Computed values

formula, symmetry, case, functional, remark, calculated Eg [eV], expt.
Ga₂SrSi₂, "P3̄m1, no. 164", -, HSEsol+SOC, -, 0.0, -
AgLi₄Cl₅, "R3m, no. 160", -2% uniaxial strain along [1-100], HSE12s, -, 4.4, -
InYRbCsO₄, "P2/m, no. 10", -, DFT (r2SCAN), -, 3.2, -
MgCu2SiS2TeSe, P1, -, sX-LDA, -, 1.9, -
ordered Mg₀.₄Cd₀.₆S₀.₆Te₀.₄, "R3m, no. 160", +1.6% uniaxial strain along [11-20], DFT (r2SCAN), -, 0.6, -
LaZrC, Pmmn, -, DFT (PBEsol), -, 0.0, -
ZnNb₄GeC₂, "P6̄m2, no. 187", on the lattice of Nb4AlGeC2, hybrid DFT (HSE06), -, 0.0, -
CoIrV, "P6₃/mmc, no. 194", -0.75% biaxial strain in the (0001) plane, hybrid DFT (HSE06), -, 0.0, -
ordered GaP₀.₅As₀.₅, "Pmc2₁, no. 26", -, hybrid DFT (HSE06), -, 1.8, "GaP0.5As0.5 (alloy, F-43m): band gap = 2.0 eV (300 K)"
MoCs₂Br₅, "P4/mmm, no. 123", -, DFT (PBEsol), not the ground state, 0.0, -
TaLaBa₂O₆, "R3̄, no. 148", -, B3LYP, -, 5.5, -
Zn₃GeAl, "P6₃mc, no. 186", -, hybrid DFT (HSE06), -, 0.0, -
AuPt₂La, "C2/m, no. 12", -, DFT (PBEsol), -, 0.0, -
stannite HgCu₂GeTe₄, -, on the lattice of Cu2HgSiTe4, hybrid DFT (HSE06), -, 0.4, -
Sn2Ge7Si3, P3m1, -, HISS, -, 0.2, -
Zn₂CaSeO₆, "R3, no. 146", -, r2SCAN+D3(BJ), -, 2.5, -